| Crystal | Symmetry | Case | expt. | Method | Remark | Result |
|---|---|---|---|---|---|---|
| Fe6Ga | R-3m | (11-23) surface | - | r²SCAN | - | work function φ 4.27 eV |
| orthorhombic FeCoSi | Pnma | - | - | r²SCAN | - | formation enthalpy -0.28 eV/atom |
| (001) tetragonal Ca₂MnO₄ surface | I4/mmm | - | - | r²SCAN | - | IP 4.49 eV |
| triclinic Er₂Cu(SO₄)₂(SeO₃)₂ | P-1 | - | - | r2SCAN+U | 4f levels left out | computed VBM–CBM gap 2.50 eV |
| orthorhombic LaRe₂Si₂ | Imma | - | volume = 18.08 Å³/atom (diffraction) | r²SCAN | - | volume per atom 18.5 Å³ per atom |
| (102) tetragonal Fe₃Co surface | P4/mmm | - | - | r²SCAN | - | surface energy σ 2.68 J m-2 |
| tetragonal Rh₈Pd | I4/mmm | - | - | the RPA on formation and cohesion (on r2SCAN's orbitals) | - | RPA cohesive energy 5.39 eV/atom; RPA energy of formation ΔEf 0.028 eV/atom |
| BaSrO2 | R-3m | - | - | AFQMC on cohesion (with the RPA's size correction) | - | cohesive energy from auxiliary-field quantum Monte Carlo 5.124 eV/atom; relative correlation contribution to the cohesive energy 38 % |
| tetragonal Ba₃In₂O₅Cl₂ | I4/mmm | - | - | r²SCAN | - | volumetric mass density 5.79 g/cc; energy relative to competing phases -4 meV/atom; E_coh per atom 4.83 eV/atom |
| hexagonal TiVGaC | P6₃mc | - | - | r2SCAN, at 300 K with vibrations | - | vibrationally corrected r²SCAN volume at 300 K 12.71 Å³ per atom |
| tetragonal TlGaTe₂ | I4/mcm | - | - | HSE06 with spin-orbit coupling | - | difference between the direct and fundamental band gaps (HSE06+SOC) 0.00 eV; HSE06 energy gap without minus with spin-orbit interaction 0.20 eV |
| Au2TiAl | Fm-3m | - | - | r²SCAN | - | compression modulus 156 GPa |
| h-YInO₃ | - | - | band gap = 3.8 eV (powder, diffuse reflectance edge) | r2SCAN+rVV10 | - | computed VBM–CBM gap 2.61 eV |
| Sr2FeO4 | I4/mmm | (001) surface | - | r²SCAN | - | work function φ 2.54 eV |
| orthorhombic Sc₆Co₂Sn | Immm | - | - | r²SCAN | - | volumetric mass density 4.63 g/cc; energy relative to competing phases 17 meV/atom; E_coh per atom 4.44 eV/atom; DOS at EF 0.55 per eV per atom |
| tetragonal Nb₇V | I4/mmm | - | - | r²SCAN | - | compression modulus 161 GPa |
| tetragonal Ag₂HgGeSe₄ | I-42m | - | - | HSE06 | - | computed VBM–CBM gap 0.49 eV |
| LiGeBO4 | I-4 | - | volume = 9.99 Å³/atom (diffraction) | AFQMC on the volume (with the RPA's size correction) | - | B_AFQMC 92.1 GPa; AFQMC atomic volume 10.00 Å³ per atom; volume correction ΔV/V from AFQMC 0.2 % |
| BaLu2Te4 | Pnma | (101) surface | - | r²SCAN | - | surface energy σ 0.60 J m-2 |
| cubic Be₄SbO₇ | F-43m | - | - | r²SCAN | - | maximum local moment m_max 0.14 μ_B; magnetization 0.10 T; abs(P(EF)) 100 %; energy of the lowest non-ferromagnetic order relative to the ferromagnetic state 21 meV per magnetic atom |
| orthorhombic TaFeAs | Pnma | - | - | r²SCAN | - | volumetric mass density 12.39 g/cc; energy relative to competing phases 160 meV/atom; DOS at EF 0.54 per eV per atom |
| monoclinic SiBrCl₂ | C2/m | - | - | DD-RSH-CAM with spin-orbit coupling | - | computed VBM–CBM gap 7.66 eV |
| Ba2ZnSb2 | Ibam | - | - | HSEsol | - | formation enthalpy -1.04 eV/atom |
| beta-C₃N₄ | - | - | - | r²SCAN | - | volume per atom 6.1 Å³ per atom |
| orthorhombic Mo₃NiB₃ | Cmcm | - | - | r2SCAN+DMFT at 600 K with a fixed double counting | - | proportion of states on the magnetic ions at the poorer edge of the DMFT band gap, defined as 0 if the gap is absent or set by a broad band 0.00 % |
| cubic FeRh₂Cd | Fm-3m | - | - | r²SCAN | - | volumetric mass density 10.51 g/cc; energy relative to competing phases 91 meV/atom; E_coh per atom 4.30 eV/atom; DOS at EF 0.34 per eV per atom |
| (116) tetragonal MgCdGe₂P₄ surface | I-4 | - | - | r²SCAN | - | surface energy σ 0.84 J m-2 |
| orthorhombic YTl | Cmcm | nonmagnetic calculation | - | r²SCAN | - | formation enthalpy -0.48 eV/atom |
| CaFe2O4-type SrY₂O₄ | - | - | - | r²SCAN | - | formation enthalpy -3.63 eV/atom |
| monoclinic Ti₆C₃O₂ | C2/m | - | - | r²SCAN | - | modulus of elasticity in shear 137 GPa; elastic modulus (E) 337 GPa |
| tetragonal Sr₁₀MnRu₄O₂₀ | I4/mmm | - | - | HSE06 | - | computed VBM–CBM gap 0.00 eV |
| Cd2TiO4 | Fd-3m | - | - | HSE06 | - | computed Eg^dir 3.93 eV |